Computed values

Formula & Symmetry & Case & Theory & Remark & Result & lab value \\
\hline
rhombohedral Cd$_{3}$Al$_{2}$O$_{6}$ & R3m & - & MACE-MPA-0 (machine-learned potential) & - & modulus of rigidity (Hill average) 19.64 GPa; polycrystalline Young's modulus (Hill) 55.99 GPa; elastic stiffness constant C$_{11}$ 142.3 GPa; elastic stiffness constant C$_{12}$ 111.3 GPa; elastic stiffness constant C$_{13}$ 92.35 GPa; elastic stiffness constant C$_{33}$ 288.4 GPa & - \\
hexagonal NbP & P-6m2 & - & MACE-MPA-0 (machine-learned potential) & - & modulus of rigidity (Hill average) 115.6 GPa; polycrystalline Young's modulus (Hill) 290.6 GPa; elastic stiffness constant C$_{11}$ 304.1 GPa; elastic stiffness constant C$_{12}$ 125.9 GPa; elastic stiffness constant C$_{13}$ 134.4 GPa; elastic stiffness constant C$_{33}$ 419.0 GPa & - \\
tetragonal ordered Ge$_{0.5}$Si$_{0.5}$C & I-42d & - & PET-MAD-S 1.6 (machine-learned potential) & - & modulus of rigidity (Hill average) 165.0 GPa; polycrystalline Young's modulus (Hill) 385.2 GPa; elastic stiffness constant C$_{11}$ 341.3 GPa; elastic stiffness constant C$_{12}$ 119.7 GPa; elastic stiffness constant C$_{13}$ 117.7 GPa; elastic stiffness constant C$_{33}$ 343.5 GPa & - \\
tetragonal Ba$_{2}$AlNbO$_{6}$ & P4/mmm & - & GGA-PBE & - & modulus of rigidity (Hill average) 100.1 GPa; polycrystalline Young's modulus (Hill) 246.0 GPa; elastic stiffness constant C$_{11}$ 286.8 GPa; elastic stiffness constant C$_{12}$ 100.2 GPa; elastic stiffness constant C$_{13}$ 99.57 GPa & - \\
tetragonal Pb$_{2}$HfTiO$_{6}$ & P4mm & - & SevenNet-0 (machine-learned potential) & - & modulus of rigidity (Hill average) 43.00 GPa; polycrystalline Young's modulus (Hill) 112.8 GPa; ΔE (vs. P4/mmm phase) -39.76 meV/atom & - \\
tetragonal YSc$_{2}$GaN$_{4}$ & I4/mmm & on the lattice of YSc2InN4 & r2SCAN+D3(BJ) & - & modulus of rigidity (Hill average) 106.3 GPa; polycrystalline Young's modulus (Hill) 259.2 GPa; elastic stiffness constant C$_{11}$ 278.0 GPa; elastic stiffness constant C$_{12}$ 87.27 GPa; elastic stiffness constant C$_{13}$ 110.1 GPa & - \\
orthorhombic Ga$_{2}$AlP$_{2}$As & Imm2 & - & GFN1-xTB (tight binding) & - & modulus of rigidity (Hill average) 36.04 GPa; polycrystalline Young's modulus (Hill) 91.35 GPa & - \\
orthorhombic CsScHf$_{2}$O$_{6}$ & Amm2 & - & MACE-MPA-0+D3(BJ) (machine-learned potential) & - & modulus of rigidity (Hill average) 61.36 GPa; polycrystalline Young's modulus (Hill) 160.0 GPa; Poisson's ratio ν$_{H}$ in the Hill approximation 0.303; speed of sound (longitudinal, polycrystalline) 5.452 km s⁻¹; transverse sound velocity v$_{t}$ of the polycrystalline aggregate 2.896 km s⁻¹; Debye temperature from elastic constants 396.8 K & - \\
ScTi6Nb & P-6m2 & - & MACE-MPA-0 (machine-learned potential) & - & modulus of rigidity (Hill average) 23.57 GPa; polycrystalline Young's modulus (Hill) 66.62 GPa; elastic stiffness constant C$_{11}$ 164.4 GPa; elastic stiffness constant C$_{12}$ 143.8 GPa; elastic stiffness constant C$_{13}$ 84.69 GPa; elastic stiffness constant C$_{33}$ 197.9 GPa & - \\
SrTiNi2Sb2 & R3m & - & PET-OMat-S (machine-learned potential) & - & modulus of rigidity (Hill average) 41.58 GPa; polycrystalline Young's modulus (Hill) 104.4 GPa; elastic stiffness constant C$_{11}$ 140.7 GPa; elastic stiffness constant C$_{12}$ 46.88 GPa; elastic stiffness constant C$_{13}$ 41.97 GPa; elastic stiffness constant C$_{33}$ 105.4 GPa & - \\
tetragonal Li$_{2}$TaSbO$_{6}$ & P4/m & - & PET-OMAD-S (machine-learned potential) & - & modulus of rigidity (Hill average) 96.79 GPa; polycrystalline Young's modulus (Hill) 240.2 GPa; elastic stiffness constant C$_{11}$ 244.6 GPa; elastic stiffness constant C$_{12}$ 127.5 GPa; elastic stiffness constant C$_{13}$ 51.96 GPa; elastic stiffness constant C$_{33}$ 453.9 GPa & - \\
cubic RuCo & Pm-3m & - & SevenNet-l3i5 (machine-learned potential) & doubtful: the cell is unstable against strain in DFT & modulus of rigidity (Hill average) 62.59 GPa; polycrystalline Young's modulus (Hill) 173.9 GPa; Poisson's ratio ν$_{H}$ in the Hill approximation 0.389 & - \\
orthorhombic Mo$_{3}$Ge$_{2}$Si$_{4}$ & Fmm2 & - & MACE-MPA-0 (machine-learned potential) & - & modulus of rigidity (Hill average) 158.4 GPa; polycrystalline Young's modulus (Hill) 380.7 GPa; Poisson's ratio ν$_{H}$ in the Hill approximation 0.202; speed of sound (longitudinal, polycrystalline) 7.715 km s⁻¹; transverse sound velocity v$_{t}$ of the polycrystalline aggregate 4.716 km s⁻¹; Debye temperature from elastic constants 641.3 K & - \\
trigonal Y$_{2}$Sc$_{3}$AlN$_{6}$ & P3m1 & - & SevenNet-l3i5 (machine-learned potential) & - & modulus of rigidity (Hill average) 104.8 GPa; polycrystalline Young's modulus (Hill) 263.5 GPa; elastic stiffness constant C$_{11}$ 314.3 GPa; elastic stiffness constant C$_{12}$ 123.6 GPa; elastic stiffness constant C$_{13}$ 96.74 GPa; elastic stiffness constant C$_{33}$ 364.9 GPa & - \\
monoclinic NbMoSe$_{2}$Te$_{2}$ & P2/m & - & SevenNet-l3i5 (machine-learned potential) & - & modulus of rigidity (Hill average) 7.69 GPa; polycrystalline Young's modulus (Hill) 19.95 GPa & - \\
rock-salt RbCl & Fm-3m & - & PBE+D3 & - & modulus of rigidity (Hill average) 7.20 GPa; polycrystalline Young's modulus (Hill) 18.21 GPa; elastic stiffness constant C$_{11}$ 30.01 GPa; elastic stiffness constant C$_{12}$ 4.36 GPa; elastic stiffness constant C$_{44}$ 4.79 GPa & shear modulus = 7.5 GPa (cubic, 293 K, polycrystalline average calculated from single-crystal elastic data), Young's modulus = 19 GPa (polycrystal, 298 K), C11 = 36.3 GPa (rock salt, single crystal), C12 = 6.3 GPa (295 K), C44 = 4.75 GPa (single crystal, 222 K) \\